DFT results

## Sr2IrO4 (P4/mmm), -2% biaxial strain in the (100) plane
DFT-PBEsol results
volume per atom: 15.2 Å^3/atom
measured: unstrained Sr2IrO4 (I41/acd): volume 13.89 Å³/atom (diffraction)

## C₄H₁₀Br₂CuN₁₀ (P1̄), external pressure of 8 GPa
rVV10 results
volume per atom: 8.8 Å^3/atom
measured: C4H10Br2CuN10 (P-1) at ambient pressure: volume 11.06 Å³/atom (295 K, diffraction)

## CuCo₇ (P6̄m2)
DFT-PBEsol results
volume per atom: 10.5 Å^3/atom

## La2Pd4Pt2Al (C2/m), +2.4% uniaxial strain along [001]
DFT (r2SCAN) results
volume per atom: 19.2 Å^3/atom